GGA-PBEsol gives B2 AlRu [Pm-3m] (remark: doubtful: it includes the strain energy of another functional's geometry) an E_f of -0.63 eV/atom. Measurements on it find a formation enthalpy of -124 kJ/mol (give or take 0.017, by direct synthesis calorimetry).
GGA-PBEsol predicts that Hf3N2O3 [Cmcm] has an E_f of -2.76 eV/atom.
r2SCAN+rVV10 predicts that YbSi [Cmcm] (remark: doubtful: it includes the strain energy of another functional's geometry) has an E_f of -0.71 eV/atom. In the lab, YbSi (Cmcm) shows a formation enthalpy of -102.2 kJ/mol, or -0.5296 eV/atom (298 K, Knudsen effusion mass spectrometry and weight loss).
SevenNet-0 (machine-learned potential) predicts that VMo2GeSi5 [Cm] has an E_f of -0.46 eV/atom.